| Compound | Symmetry | Case | Theory | Remark | Volume [Å³/atom] | experiment |
|---|---|---|---|---|---|---|
| Os2O5 | No. 12 | - | HSE | - | 13 | - |
| ScNi4Cu | No. 216 | - | GGA-PBEsol | - | 12 | - |
| cubic boron nitride | - | - | r2SCAN+D3(BJ) | - | 6 | volume = 5.91 Å³/atom (diffraction) |
| MgTa2O6 (magnesium tantalate) | No. 12 | - | MACE-MPA-0 (machine-learned potential) | doubtful: the cells may differ in a second way, such as a distortion that only some of them made, so their differences needn't come from the stated change | 13 | MgTa2O6 (P42/mnm): volume = 11.38 Å³/atom (diffraction) |
| Cd2PbZnSTe3 | No. 38 | - | r²SCAN | - | 30 | - |
| ordered Mg0.2Cd0.8Te | No. 44 | - | BEEF-vdW | - | 37 | - |
| Cd3Zn2Se2Te3 | No. 160 | - | GGA-PBEsol | - | 29 | - |
| AgAlSe2 | P42/m | - | r²SCAN | - | 30 | AgAlSe2 (I-42d): volume = 23.83 Å³/atom (diffraction) |
| Nb2N (diniobium nitride) | No. 58 | - | GGA-PBEsol | - | 13 | - |
| BiSbAlS4Br | No. 8 | -1.6% (001) biaxial strain | HSE06+D3(BJ) | - | 22 | - |
| NbCo4Al5 | No. 123 | - | r²SCAN | - | 12 | - |
| Cu2AlBS4 | No. 82 | -0.8% (001) biaxial strain | GGA-PBEsol | - | 16 | - |
| VRuCoPt | No. 47 | - | HSE | - | 13 | - |
| CaMg2Ni2 | No. 139 | - | vdW-DF2 | - | 20 | - |
| TaNbSiGe | No. 25 | - | r²SCAN | - | 16 | - |
| ZrMo2S8 | No. 12 | - | rVV10 | - | 23 | - |
| InGaSb2O8 | No. 2 | - | AM05 | - | 12 | - |
| Tl4SbPBi2 | No. 82 | - | MACE-MPA-0 (machine-learned potential) | - | 37 | - |
| Fe6Al3VSi2 | Cmmm | -0.8% uniaxial strain along [001] | PET-OMat-S (machine-learned potential) | - | 11 | - |
| NbMo | Imma | - | DFT-LDA | - | 16 | - |
| Se4O9 | R-3 | -3% biaxial strain in the (0001) plane | r2SCAN+D3(BJ)-ATM | - | 12 | - |
| Ti3Pd5 | P4/mmm | +1.5% biaxial strain in the (001) plane | r²SCAN | - | 16 | - |
| Mg2CdO3 | No. 164 | at 6 GPa | HSE | - | 10 | - |
| WH (tungsten monohydride) | No. 194 | - | MACE-MPA-0 (machine-learned potential) | - | 9 | - |
| AlBN2 | No. 31 | - | MS-B86bl | - | 8 | - |
| KI2 | No. 2 | - | GGA-PBEsol | - | 46 | - |
| ThSe2Cl2 | C2/m | +1.5% biaxial strain in the (001) plane | HSE06+D3(BJ) | - | 29 | - |
| MgTe (magnesium telluride) | No. 8 | - | PET-OMat-S (machine-learned potential) | - | 35 | MgTe (P63mc): volume = 33.00 Å³/atom (diffraction) |
| SiBiSe3 | R-3 | - | r2SCAN+D3(BJ) | - | 27 | - |
| stannite-type CuMn2InSe4 | I-42m | -1.5% biaxial strain in the (001) plane | HSE | - | 25 | - |
| cubic Laves phase ZrCo2 | - | - | SevenNet-0 (machine-learned potential) | - | 14 | volume = 13.89 Å³/atom (diffraction) |
| AlN | R3m | at 7.5 GPa | GAM | - | 10 | AlN (P63mc) at ambient pressure: volume = 10.43 Å³/atom (diffraction) |